First-principles data

Compound; Symmetry; Theory; Remark; Result; expt.
kyawthuite (bismuth antimonate); C2/c; HSEsol; -; theoretical bandgap energy 4.4 eV; -
Ga3Ge2Nd3O10S3; P-62c; optB88-vdW; -; volume 16 Å³ per atom; -
D022 Pd3Ta; I4/mmm; HSE06+D3; -; formation energy from the elements -0.6 eV per atom; formation enthalpy -144.4 kJ/mol (direct synthesis calorimetry at 1473 K)
antimony arsenide; R3m; DFT-PBEsol; -; "cell parameter a 4.056 Å; c-axis length 10.547 Å"; a = 4.066, c = 10.889 Å (single crystal, 295 K, single-crystal X-ray diffraction)
C15 Fe2Zr; Fd-3m; LAK; -; volume 16 Å³ per atom; volume 14.83 Å³/atom (diffraction)
B32 InLi; -; HSEsol; -; "shear modulus (isotropic average) 23.1 GPa; Young's modulus (isotropic average) 58.8 GPa; aggregate Poisson's ratio 0.271; elastic stiffness c11 55.1 GPa; elastic stiffness c12 36.7 GPa; elastic stiffness c13 36.7 GPa"; C11 55.89 GPa (single crystal, 293 K, ultrasonic), C12 41.69 GPa (single crystal, 293 K, ultrasonic)
Ag6Mo10O33; P-1; r2SCAN+D4; -; static dielectric constant 18; static permittivity 14 (ceramic, microwave frequency, sintered at 500 °C)
Ba2TbNbO6; I4/m; r2SCANh; -; "cell parameter a 5.963 Å; c-axis length 8.499 Å"; a = 5.984, c = 8.482 Å (diffraction)
Ba2CuO6Te; C2/m; LAK; in its own antiferromagnetic order; magnetic moment per atom 0.0 Bohr magnetons per atom; -
YBCO-124 (Ba2YCu4O8); -; DFT-PBEsol; -; "elastic stiffness c33 191 GPa; elastic stiffness c44 16.7 GPa; elastic stiffness c66 55.9 GPa"; -
B2 InPd; -; BEEF-vdW; -; formation energy from the elements -0.5 eV per atom; formation enthalpy -122.8 kJ/mol (powder, 320 K, liquid-tin solution calorimetry)
monoclinic gallium telluride; -; BLYP; it relaxed far from the starting structure; formation energy from the elements -0.4 eV per atom; formation enthalpy -78.8 kJ/mol, or -0.40835 eV/atom (298 K, calorimetry)
zinc-blende BP; F-43m; PBE0; -; bulk elastic modulus 175 GPa; bulk modulus 173 GPa
dolomite calcium magnesium carbonate; -; PBE+D3; -; "cell parameter a 4.832 Å; c-axis length 15.977 Å"; a = 4.84, c = 15.95 Å (dolomite)
uvarovite (Ca3Cr2O12Si3); -; rev-vdW-DF2; -; "shear modulus (isotropic average) 88.5 GPa; Young's modulus (isotropic average) 222 GPa; aggregate Poisson's ratio 0.257; elastic stiffness c11 291 GPa; elastic stiffness c12 83.4 GPa; elastic stiffness c13 83.4 GPa"; shear modulus 92 GPa (uvarovite garnet), C11 304 GPa (uvarovite, garnet, single crystal, 298 K), C12 91 GPa (uvarovite, garnet, single crystal, 298 K)
Li2PbGeS4; I-42m; vdW-DF3-opt2; -; volume 21 Å³ per atom; -
cubic Laves phase GdRh2; -; r2SCAN0; -; formation energy from the elements -0.8 eV per atom; formation enthalpy -196.2 kJ/mol (powder, direct synthesis calorimetry)
diiron phosphide; P-62m; OFR2; -; magnetic moment per atom 1.0 Bohr magnetons per atom; saturation moment per atom 0.9567 μB (hexagonal Fe2P type, magnetisation)
titanium monoboride; Pnma; HSE06+D3; -; volume 10 Å³ per atom; volume 10.67 Å³/atom (diffraction)
L12 AlZr3; -; rVV10; -; magnetic moment per atom 0.0 Bohr magnetons per atom; -
cesium hexafluorohafnate; P-3m1; r2SCAN+D4; -; "cell parameter a 6.363 Å; c-axis length 4.962 Å"; a = 6.39, c = 5 Å (diffraction)
B8Cd12Ge17O58; P-4; DFT-r2SCAN; -; volume 11 Å³ per atom; volume 11.02 Å³/atom (293 K, diffraction)
YbIn3; Pm-3m; HSE06+D3; -; formation energy from the elements -0.5 eV per atom; -
hexagonal PtSn; -; PET-MAD (a learned potential that was trained on r2SCAN), at its own relaxed structure and not DFT's; -; volume 20 Å³ per atom; volume 19.81 Å³/atom (diffraction)
tantalum nickel sulfide; Cmcm; DFT (LDA); -; formation energy from the elements -1.0 eV per atom; -
cubic Laves phase Co2Ta; -; DFT-r2SCAN; -; formation energy from the elements -0.1 eV per atom; -
lithium barium fluoride; Pm-3m; PBE+D3; -; cell parameter a 3.997 Å; a = 3.996 Å (inverse cubic perovskite, X-ray powder diffraction)
Y2Mo4O15; P21/c; DFT-PBEsol; -; volume 16 Å³ per atom; volume 15.79 Å³/atom (293 K, diffraction)
rock-salt BaS; Fm-3m; vdW-DF2; -; volume 35 Å³ per atom; volume 32.58 Å³/atom (diffraction)
PbSe2Ta; P-6m2; r2SCAN+D4; -; formation energy from the elements -0.8 eV per atom; -
C15 Fe2Gd; -; BLYP; -; formation energy from the elements -0.1 eV per atom; formation enthalpy -35 kJ/mol (at 298 K, by solution calorimetry)
CaN2Zn2; P-3m1; HSEsol; -; "cell parameter a 3.416 Å; c-axis length 5.920 Å"; a = 3.464, c = 6.01 Å (powder X-ray diffraction)